Computed values

Tersoff (force field) gives 4H-Ge (-1.5% (101̄0) biaxial strain) (remark: without LO-TO splitting) a maximum zone-center phonon frequency (no LO-TO splitting) of 343 1/cm. As measured, unstrained Ge (diamond, Fd-3m) has a highest zone-centre phonon of 300.7 cm⁻¹ (single crystal, 298 K, Raman scattering).
PBE+D3 predicts that La₃PbN (Pm3̄m) (external pressure of 1 GPa) (remark: without LO-TO splitting) has a maximum zone-center phonon frequency (no LO-TO splitting) of 320 1/cm.
DFT-PBE gives TiWMoAl (F-43m) (remark: without LO-TO splitting) a maximum zone-center phonon frequency (no LO-TO splitting) of 326 1/cm.
SCAN predicts that a 2D slab of CdI₂ (remark: without LO-TO splitting) has a maximum zone-center phonon frequency (no LO-TO splitting) of 125 1/cm.
vdW-DF-cx predicts that rocksalt NbC (remark: without LO-TO splitting) has a maximum zone-center phonon frequency (no LO-TO splitting) of 545 1/cm. When it is measured, the zone-centre TO phonon is 17 THz (zone-centre optical mode, TO and LO not distinguished).
DFT-PBEsol gives CaCdZnSe₃ (P3m1) (remark: without LO-TO splitting) a maximum zone-center phonon frequency (no LO-TO splitting) of 251 1/cm.
DFT-PBEsol gives cubic perovskite CsHgF3 (Pm-3m) (remark: without LO-TO splitting) a maximum zone-center phonon frequency (no LO-TO splitting) of 353 1/cm.
DFT-PBEsol gives AgGaS2 (R3m) (remark: without LO-TO splitting) a maximum zone-center phonon frequency (no LO-TO splitting) of 370 1/cm. In the lab, AgGaS2 (I-42d) shows a highest zone-centre phonon of 368 cm⁻¹ (a transverse E mode).